Calculations on Fe8PtNi (P3m1) with PET-OMat-S (machine-learned potential) yield a bulk modulus of 157 GPa.
With hybrid DFT (HSE06), we obtain for Zr2TiCo3Cu6 (Fmmm) (+0.8% biaxial strain in the (001) plane) a calculated band gap of 0.0 eV.
Calculations on SnHg3STe3 (P3m1) with SevenNet-l3i5 (machine-learned potential) yield a shear modulus (Hill average) of 6.54 GPa, a Young's modulus (Hill average) of 18.17 GPa, an elastic constant C11 of 43.99 GPa, an elastic constant C12 of 31.77 GPa, an elastic constant C13 of 21.75 GPa and an elastic constant C33 of 26.85 GPa.
Calculations on Pt2Co5Ni3 (P3m1) (at 10 GPa) with DFT-PBEsol yield a change in volume of -3.749 %.
With DFT (LDA), we obtain for MgIrZn2O6 (R3) (remark: doubtful: it includes the strain energy of another functional's geometry) a formation energy of -1.7 eV/atom.
With EAM (force field), we obtain for CuAl2 (I4/mmm) a bulk modulus of 102 GPa. Experiment gives CuAl2 (I4/mcm) a bulk modulus of 113.4 GPa (4.2 K, ultrasonic pulse-echo).
With r2SCAN+rVV10, we obtain for ordered Ge0.875Si0.125C (R3m) (at 0.5 GPa) a lattice constant a of 2.974 Å, a lattice constant c of 76.68 Å, a density of 5.365 g/cm³, a mean distance to the nearest neighbour of 1.911 Å, a shortest distance from Ge to its first shell of neighbours of 1.880 Å and a longest distance from Ge to its first shell of neighbours of 2.974 Å.
Calculations on CuO2F (C2221) with DFT (r2SCAN) yield a calculated band gap of 0.0 eV.